Calculated properties

At the DFT-LDA level, Ni [Fm-3m] (no spin) (remark: doubtful: it includes the strain energy of another functional's geometry) shows a relative energy E_rel (FM-initialized state taken as zero) of 42.40 meV per Ni atom.
According to PET-OMat-S (machine-learned potential), cubic Ti4Ni7Ge6 [Im-3m] has a v_L (polycrystal) of 5.547 km s⁻¹, a polycrystalline transverse sound velocity of 2.782 km s⁻¹ and a Debye temperature (elastic) of 390.1 K.
At the DFT (PBEsol) level, orthorhombic BaPbTi2O6 [Amm2] shows a formation energy of -2.82 eV atom⁻¹.
At the PET-OMat-S (machine-learned potential) level, ZnIn2TiN4 [P-6m2] shows a bulk modulus of 134 GPa.
According to DFT (PBEsol), rhombohedral ordered Mg0.5Zn0.5O [R3m] (-1.2% (0001) biaxial strain) has a low-frequency dielectric constant of 7.5.
At the DFT (PBE) level, orthorhombic germanium(II) oxide (GeO) [Cmc21] (external pressure of 1 GPa) shows a calculated smallest direct gap of 2.143 eV.
Experimentally, NaI (Fm-3m) has a highest zone-centre phonon of 115 cm⁻¹ (film, far-infrared transmission). According to MACE-MPA-0 (machine-learned potential), B1 sodium iodide (remark: without LO-TO splitting) has an ω_max(Γ) of 99 cm-1.
According to DFT (PBEsol), LaPt5 [P6/mmm] (-3% biaxial strain in the (0001) plane) has an E_strain of 41.86 meV/atom and an average in-plane stress (σ_xx + σ_yy)/2 (tensile > 0) of -12.60 GPa.
At the MACE-MPA-0 (machine-learned potential) level, trigonal ordered Ti0.5Zr0.5Mo2N3 [P3m1] shows a Hill-averaged shear modulus G_H of 156.9 GPa, a Young's modulus (Voigt–Reuss–Hill average) of 405.5 GPa, a c11 of 510.7 GPa, a c12 of 206.4 GPa, a c13 of 216.2 GPa and a c33 of 644.0 GPa.
In experiments on unstrained AgCl (Fm-3m), the highest zone-centre phonon is 105 cm⁻¹ (290 K, far-infrared reflection). At the r2SCAN meta-GGA level, rock-salt silver(I) chloride (+3% strain along the [001] axis, no transverse cell relaxation) (remark: without LO-TO splitting) shows an ω_max(Γ) of 115 cm-1.
At the r2SCAN meta-GGA level, orthorhombic In2GaSb2As [Imm2] shows a bulk modulus of 51 GPa.
According to revPBE, B2 ZrRu [Pm-3m] (at 10 GPa) has a density of states within about 0.2 eV of the Fermi energy of 0.297 states/eV per atom and a mean Fermi velocity ⟨v_F⟩ of 6.365 10⁵ m/s.